- (101̄0) hexagonal zinc telluride surface (P6₃mc), t_film = 3.7 Å: HSE06@PBE calculated energy gap 3.06 eV; vs measured: ZnTe (P63mc): band gap 2.3 eV (nanostructure, micro-photoluminescence of single nanowires at room temperature)